formula & symmetry & system & measured & method & remark & result \\
\hline
wurtzite-structure AlN containing 8.33 at.% gallium and 8.33 at.% yttrium relative to total cations & - & σ = 0, single SQS configuration, Al$_{40}$Ga$_4$Y$_4$N$_{48}$ & - & GGA-PBEsol & - & static relative permittivity ε$_r$ normal to c at constant strain 9.18; ε$_{33}$^S (static) 10.86 \\
gaseous SiO2 & - & name: silicon dioxide & - & ωB97X-D3(BJ) & - & ZPVE 0.194 eV \\
otherwise H-covered Si(001)-2×1 & - & reaction CH3* + H* → CH4(g) (recombinative desorption) at the two atoms of one dimer (Si-CH3 and Si-H), 2.36 nm² cell & - & transition-state theory on RPBE//r²SCAN+rVV10 & r2SCAN+rVV10 missed its lab check on barriers & log₁₀ of the first-order rate constant for barrier crossing at 400 °C, in s⁻¹ -6.9; log₁₀ of the first-order rate constant for barrier crossing at 600 °C, in s⁻¹ -2.2; log₁₀ of the first-order rate constant for barrier crossing at 800 °C, in s⁻¹ 0.8; log₁₀ of the first-order rate constant for barrier crossing at 1000 °C, in s⁻¹ 2.8 \\
wurtzite Al$_{0.67}$Sc$_{0.33}$N in which Ca replaces 8.33% of the cations and O replaces 8.33% of the anions & - & σ = 0, single SQS configuration, Al$_{28}$Sc$_{16}$Ca$_4$N$_{44}$O$_4$ & - & r²SCAN+rVV10 & this method missed its lab check & electromechanical coupling factor kt² 20.1 % \\
dissociative ionization of gas-phase CH$_2$FO by electron impact to give CH$_2$F⁺ + O + 2e⁻ & - & parent molecule: fluoromethoxy radical & - & B2GP-PLYP-D3(BJ)//ωB97X-D3(BJ) & not checked against measurements & thermochemical reaction threshold ΔE(0 K) 13.24 eV \\
wet chemical oxidation of the Si-Ge bond in SiGe (cluster model SiH$_2$(GeH$_3$)-GeH$_3$) by aqueous H$_2$O$_2$ & - & reactants plus 3 explicit H2O, etchant conc. 1 M, multistep oxidative route & - & LC-ωPBE-D3(BJ)/SMD//B3LYP-D4 & this method missed its lab check & Gibbs free energy of the reactant complex relative to the separated reactants at 25 °C 29.2 kJ mol⁻¹; ΔG$_{IM}$ relative to the sum of the isolated reactants (adduct intermediate, T = 25 °C) 108.2 kJ mol⁻¹; ΔG‡ of TS2 measured from the separated reactants at 25 °C (Ge–O formation with Si–Ge and O–O scission and H transfer) 145.4 kJ mol⁻¹; Gibbs free energy change from the separated reactants to the product complex at 25 °C -387.3 kJ mol⁻¹ \\
Cu(111) with an adatom & - & reaction Cu* + H(Me2amd)(g) → Cu(Me2amd)* + 0.5 H2(g) (Me2amd = N,N'-dimethylacetamidinate) at the added Cu atom (originally bonded to 3 Cu), 1.37 nm² cell & - & RPBE//r²SCAN+rVV10 & not checked against measurements & ligand-uptake reaction energy 0.51 eV \\
B2 ruthenium aluminide & Pm$\bar{3}$m & - & a = 2.992 Å (quoted from Fleischer et al.) & RPBE & - & lattice parameter a 3.0215 Å \\
Pt vacancy in a stack of monoclinic HfO2(010) between Pt(111) electrodes & - & interface 1, first electrode layer from the oxide, 1 oxygen and 9 platinum neighbours, N = 9.4×10¹³ cm⁻² & - & r2SCAN meta-GGA & one site in one model & shortest cross-vacancy Pt-Pt distance 2.67 Å \\
amorphous In-Ga-Zn oxide (In:Ga:Zn = 1:3:6) & - & O atom (neighbours Ga at 1.92 Å (which has 4 O), Zn at 1.99 Å (4 O), Zn at 2.01 Å (4 O), Zn at 2.07 Å (4 O); 2.55 Å from the defect) at an O vacancy (charge +2; the missing O was bonded to 4 Zn; nearest metals Zn at 2.2 Å, Zn at 2.3 Å, Zn at 2.5 Å, Zn at 2.6 Å and Zn at 2.7 Å) & - & r2SCAN meta-GGA & such values missed their lab check; a learned potential made the glass & ¹⁷O quadrupolar coupling constant C_Q 2.75 MHz; EFG asymmetry parameter η 0.39 \\
ZrSiO$_4$ (zirconium silicate) & I4$_1$/amd & O vacancy, charge -1, spin 1/2, about Cs symmetry, nucleus: O with 1 Si at 1.63 Å and 2 Zr at 2.14 to 2.26 Å, 3.98 Å from the atom with the most spin, mean of 2 alike & - & HSE06 hybrid DFT & the sign means little, as η is near 1 & quadrupolar coupling constant χ of oxygen-17 -2.70 MHz; EFG asymmetry parameter η 0.95 \\
the gas-phase dissociation InF(NH2)2 → InF(NH2) + NH2 & - & - & - & B2GP-PLYP-D3(BJ)//ωB97X-D3(BJ) & not checked against measurements & BDE at 0 K 2.93 eV \\